Computed values

3R-S2Ta (No. 160) was studied in rev-vdW-DF2, where its E_f equals -1.2 eV/atom. Experimentally, S2Ta (P63/mmc) has a formation enthalpy of -354 kJ/mol, or -1.223 eV/atom (powder, Kubaschewski's thermochemical tables).

Within r2SCAN meta-GGA, arsenic replacing sulfur in Cd3S2Se (No. 164) (substituted fraction x = 1/8) is found to have a substitution energy E_sub of 2.2 eV.

A two-dimensional structure of CdTiCl6 (cadmium titanium chloride) was studied in DFT (PBE), where its CBM depth below vacuum equals 5.6 eV.

AsO4Ta (No. 52) was studied in MACE-MPA-0 (machine-learned potential), where its mean atomic volume equals 14 Å³ per atom.